DFT results

| Compound | Space group | Case | observed | Functional | Computed Eg [eV] |
|---|---|---|---|---|---|
| MgGa2Te4 | I-42m | (101) surface, 16.1 Å film | - | HISS | 1.96 |
| hexagonal Mg2Cu3Si | P63/mmc | - | - | HSE06 | 0.00 |
| orthorhombic Zr3GaN | Cmcm | (110)-oriented surface, 6.4 Å thick film | - | r2SCAN+D3(BJ)-ATM | 0.00 |
| Lu6Al2N | Fm-3m | - | - | r2SCAN | 0.00 |
| tetragonal W5RuPt4 | P4/mmm | - | - | HSE06 | 0.00 |
| orthorhombic Mg2ZnS2Se | Cmc21 | (100)-oriented surface, 6.0 Å thick film | - | r2SCAN | 3.35 |
| orthorhombic VNbO4 | Cmm2 | (100)-oriented surface, 9.9 Å thick film | - | HSE06 | 0.00 |
| tetragonal BaPbCa2Te4 | P4/mmm | - | - | HSE06 | 1.82 |
| Au6InSn3 | Cmc21 | - | - | HSE06 | 0.00 |
| orthorhombic Y2Ge5 | Pmmn | (100)-oriented surface, 5.8 Å thick film | - | r2SCAN | 0.00 |
| tetragonal VW3Cr4 | P4/mmm | (110)-oriented surface, 8.4 Å thick film | - | HSE06 | 0.00 |
| orthorhombic Al2InAs3 | Cmc21 | - | - | PBEsol | 1.14 |
| orthorhombic Au8Ag3In2 | Cmmm | (110)-oriented surface, 21.0 Å thick film | - | AM05 | 0.00 |
| monoclinic Pb4Cd3S3Se4 | Cm | - | - | MS-B86bl | 0.44 |
| L12 Pd3Sn | Pm-3m | (311) surface, 3.6 Å film | - | HSE06 | 0.00 |
| monoclinic Pb2PdCl6 | P21/c | (001)-oriented surface, 12.1 Å thick film | - | r2SCAN+rVV10 | 1.79 |
| tetragonal BaPt2Ga2 | P4/nmm | - | - | HSE06 | 0.00 |
| trigonal IrPd2Te6 | P-31m | (10-10)-oriented surface, 6.2 Å thick film | - | PBEsol | 0.00 |
| Cu3Au-type Mn3Sb | - | (111)-oriented surface, 4.3 Å thick film | - | LDA | 0.00 |
| tetragonal Y4Ga2N | I4/mmm | - | - | vdW-DF3-opt2 | 0.00 |
| Y2Ni6B | Fm-3m | (111) surface, 13.4 Å film | - | HSE06 | 0.00 |
| LiVSi2O6 clinopyroxene | C2/c | - | - | PBEsol+DMFT | 1.74 |
| tetragonal MnPd4Al5 | P4/mmm | (110)-oriented surface, 4.3 Å thick film | - | PBEsol | 0.00 |
| tetragonal MgCu2SiS4 | I-42m | - | MgCu2SiS4 (Pmn21): band gap 3.2 eV (powder, UV/Vis/NIR diffuse reflectance) | HSE06 | 2.96 |